First-principles data

LDA predicts that IrRu (#187) has a density of states within about 0.2 eV of the Fermi energy of 0.861 states/eV per atom and a Fermi velocity averaged over the Fermi surface of 5.629 10⁵ m/s.
PBE gives iridium-site nickel in Al2Ir (#123) (1 of 8 replaced) a density of states within about 0.4 eV of the Fermi energy of 0.349 states/eV per atom.
Experimentally, the (10-10) surface of ZnO (P63mc) has an ionisation energy of 7.82 eV ((10-10) face). LDA gives the B4 zinc monoxide(10-10) surface (5.7 Å slab) a valence band maximum below the vacuum level of 6.28 eV.
PBE+D3(BJ) gives bromine-site tellurium in BrIn2P (#31) (1 of 8 replaced) a lattice parameter a of 3.879 Å, a lattice parameter b of 11.57 Å, a c-axis length of 5.339 Å, an avg. dopant–NN distance (2 neighbors) of 2.788 Å and a per-atom volume change ΔV/V_0 of 1.264 %.
PBE predicts that a neutral tellurium monovacancy (next to 3 Ge and 3 Sb) in a sheet of GeSb2SeTe3 (periodic cell with 28 atoms) (remark: doubtful) has a valence band maximum below the vacuum level of 5.77 eV.
PBE gives the GeO4Sn(001) surface (#14) (10.2 Å slab) a valence band maximum below the vacuum level of 7.16 eV.
When bulk Ga0.5In0.5P (alloy, F-43m) is measured, the band gap is 1.9 eV (298 K, direct, random alloy (disordered Ga/In)). PBE predicts that the (110) surface of chalcopyrite InGaP2 (I-42d) (8.0 Å film) has a calculated electronic band gap of 1.31 eV.
PBEsol predicts that the CoCu(11-20) surface (#187) (8.6 Å slab) has an average nearest-neighbour interatomic distance of 2.368 Å, a distance between the top and bottom atomic planes of the slab of 7.382 Å and a separation of the closest pair of atoms of 2.281 Å.
r2SCAN gives the Ge3Sn(110) surface (#12) (H-passivated thin film, t = 11.9 Å) a conduction band minimum below the vacuum level of 3.81 eV.
LDA predicts that the Mo3Ti2(100) surface (#12) (6.3 Å slab) has a vacuum work function of 3.61 eV.
LDA predicts that the (100) surface of InAl2P2As (Imm2) (8.0 Å film) has a valence band maximum below the vacuum level of 5.71 eV.
r2SCAN predicts that the Hf5Sr(110) surface (#10) (5.6 Å slab) has an average nearest-neighbour interatomic distance of 2.886 Å, a distance between the top and bottom atomic planes of the slab of 5.617 Å and a separation of the closest pair of atoms of 2.701 Å.
HSE06@PBE predicts that the (11-20) surface of CsBrF6 (cesium hexafluorobromate(V)) (#148) (4.0 Å slab) has a calculated minimum vertical band gap of 4.981 eV.
PBE gives the (10-10) surface of V2C (P-3m1) (5.0 Å film) (remark: doubtful: it includes the strain energy of another functional's geometry) a surface energy σ of 3.43 J/m2.
MS2 gives a two-dimensional structure of 3R-niobium(IV) sulfide (thickness of 2 layers) a density of states within about 0.2 eV of the Fermi energy of 0.845 states/eV per atom.
PBEsol predicts that a neutral molybdenum monovacancy (site 2 of 2) in MoAs (molybdenum monoarsenide) (#194) (periodic cell with 32 atoms) has a density of states within about 0.4 eV of the Fermi energy of 0.488 states/eV per atom.
vdW-DF-cx predicts that the AlGa4P5(11-20) surface (#160) (3.8 Å slab) has a calculated minimum vertical band gap of 2.130 eV.
PBEsol gives the (100) surface of PtBi2 (platinum dibismuthide) (#139) (8.5 Å slab) a surface energy σ of 0.70 J/m2.
LDA gives S substituting for Br (site 2 of 2) in Li3Cl2Br (P3m1) (1 in 8) a total magnetization of the cell of 1 μ_B and a largest single-site spin moment (m_max) of 0.449 μ_B.
PBEsol gives a neutral germanium monovacancy (site 2 of 3) in GeSi (#12) (in the germanium-rich limit, using a cell of 36 atoms) a defect formation enthalpy ΔH_f of 3.12 eV.
PBE predicts that a neutral vanadium monovacancy in wolframite-type indium orthovanadate (periodic cell with 24 atoms) has a total magnetization of the cell of 5 μ_B and a largest single-site spin moment (m_max) of 0.731 μ_B.
PBE predicts that tantalum-site tungsten in S5Ta2 (#59) (1 of 8 replaced) has a calculated widest DOS gap near the Fermi level E_F of 0.220 eV and a calculated energy gap between occupied and unoccupied states of 0.000 eV.
PBEsol gives As2NbTa (#44) a minimum optical phonon frequency ω_min at the Γ point (imaginary modes negative) of 133.9 cm^-1.
PBEsol predicts that the PdPtSi2(010) surface (#26) (12.1 Å slab) (remark: doubtful: it includes the strain energy of another functional's geometry) has a surface energy σ of 2.24 J/m2.